- Si4 V1 W1 (space group Cmmm), +1% [100] uniaxial strain, lateral dimensions fixed: PET-OMAD-S (machine-learned potential) strain energy per atom 1.640 meV atom⁻¹, uniaxial normal stress (compression negative) 4.003 GPa
- W3Nb (space group Pm-3m): DFT (PBE) average volume per atom 17.0 A^3/atom
- Cd7 S5 Se2 (space group R3m): r2SCAN meta-GGA (remark: doubtful: it includes the strain energy of another functional's geometry) enthalpy of formation -0.77 eV atom⁻¹
- O1 Se1 Sr2 (space group R3̄m), in the Sr₂OTe lattice: PBE0@PBE calculated direct gap Eg,dir 3.317 eV
- GeSiO4 (space group Cm), Cm order with 25% unlike pairs: DFT-LDA (remark: doubtful: it includes the strain energy of another functional's geometry) enthalpy of formation -2.45 eV atom⁻¹
- Ge15 Si1 (space group Pm), uniaxially strained by -4.5% along [010]: HSEsol calculated direct gap Eg,dir 0.477 eV
- Cd1 S5 Te1 Zn5 (space group P3m1): DFT (PBE) enthalpy of formation -0.66 eV atom⁻¹
- Fe2PBr (space group R-3m), at 3 GPa: revTPSS average volume per atom 14.3 A^3/atom
- As1 Nb1 O4 (space group Cmmm): DFT (PBEsol) (remark: without LO-TO splitting) maximum zone-center phonon frequency (no LO-TO splitting) 689 cm⁻¹
- C2 Mo1 Zr1 (space group P4/mmm): DFT (PBE) (remark: doubtful: it includes the strain energy of another functional's geometry) enthalpy of formation -0.38 eV atom⁻¹
- SnPbSSe (space group R3m): r2SCAN meta-GGA D_calc 6.677 g/cc, average nearest-neighbour interatomic distance 2.918 angstrom, lattice constant a 4.236 angstrom, avg. NN distance at the Pb site (6 neighbors) 3.041 angstrom
- La2YLuO6 (space group Pm), -3.6% uniaxial strain along [010]: HSE06@PBE calculated direct gap Eg,dir 5.807 eV
- strontium titanate (space group P4mm): GW (G0W0 from PBE) calculated direct gap Eg,dir 3.765 eV [measured: SrTiO3 (cubic perovskite, Pm-3m): smallest direct gap = 3.75 eV (Γ-Γ)]
- Ni1 Si2 Zr1 (space group Pmn2₁), under biaxial strain of -0.8% in the (001) plane: PBE+rVV10L electronic DOS in a window of about ±0.2 eV centered on the Fermi energy 0.300 states/eV per atom
- Re1 Te4 W1 (space group P6̄m2): DFT (PBE) magnetization M 0.13 μ_B/atom
- C2 Ge2 Si3 Sn1 (space group P3m1): DFT (PBE) enthalpy of formation 0.16 eV atom⁻¹
- L12 TaIr3 (space group Pm-3m): DFT (PBEsol) lattice constant a 3.883 angstrom, D_calc 21.48 g/cc, average nearest-neighbour interatomic distance 2.746 angstrom [measured: a = 3.886 Å (diffraction), density = 20.6 g/cm³ (approximate)]
- Cu6 Si1 Sn1 (space group Pmm2): DFT (PBEsol) enthalpy of formation -0.05 eV atom⁻¹
- Co3 Hf1 Si4 (space group Pm): MACE-MPA-0 (machine-learned potential) lowest optical phonon frequency at Γ (imaginary shown as negative) 83.47 cm⁻¹
- Ag1 Li1 Na6 S4 (space group C2/m), under biaxial strain of +1% in the (010) plane: DFT (PBEsol) calculated energy gap 2.33 eV
- HfSi3C2Ge2 (space group P3m1): DFT (PBE) D_calc 5.987 g/cc, average nearest-neighbour interatomic distance 2.144 angstrom, lattice constant a 3.130 angstrom, c 14.12 angstrom, avg. NN distance at the Hf site (10 neighbors) 3.004 angstrom
- InAl2BN4 (space group P3m1): DFT (PBEsol) calculated energy gap 1.19 eV
- B1 In1 P2 (space group P4̄m2), under biaxial strain of +1.5% in the (001) plane: r2SCAN meta-GGA (001) out-of-plane strain -0.961 %
- sodium iodide (space group Fm3̄m), under biaxial strain of +2.4% in the (001) plane: DFT (PBE) static dielectric constant 10.1 [measured: unstrained NaI (Fm-3m): static permittivity = 7.28 (293 K)]
- Hf2 Mg1 O6 Zn1 (space group R3): r²SCAN+rVV10 Hill shear modulus 68.28 GPa, Young's modulus (Voigt–Reuss–Hill average) 180.8 GPa, elastic stiffness coefficient c11 314.1 GPa, elastic stiffness coefficient c12 157.8 GPa, elastic stiffness coefficient c13 96.36 GPa
- MgCd2ZnO4 (space group Amm2): DFT (PBEsol) enthalpy of formation -1.51 eV atom⁻¹
- Co2 Si6 Zr1 (space group P3̄m1), under biaxial strain of -1% in the (112̄0) plane: TPSS electronic DOS in a window of about ±0.2 eV centered on the Fermi energy 0.309 states/eV per atom
- Ru1 Si2 (space group Fm3̄m): DFT-LDA electronic DOS in a window of about ±0.2 eV centered on the Fermi energy 0.727 states/eV per atom, average Fermi velocity 5.747 10⁵ m/s
- Au1 I1 Te2 (space group Pmma), under biaxial strain of -2.4% in the (001) plane: DFT (PBE) average volume per atom 32.1 A^3/atom [measured: unstrained Au1 I1 Te2 (Pmma): volume = 30.24 Å³/atom (diffraction)]
- Mo1 N6 Nb5 (space group P6̄m2), under biaxial strain of -1.6% in the (0001) plane: DFT (PBEsol) electronic DOS in a window of about ±0.4 eV centered on the Fermi energy 0.202 states/eV per atom, strain energy per atom 13.23 meV atom⁻¹, average in-plane normal stress (+ tensile, − compressive) -12.36 GPa
- C1 Hf1 Si1 Sn1 (space group P3m1): DFT (PBE) enthalpy of formation 0.56 eV atom⁻¹
- ZnCu2 (space group I4/mmm), +1% biaxial strain in the (001) plane: revPBE (remark: doubtful) strain energy per atom 0.264 meV atom⁻¹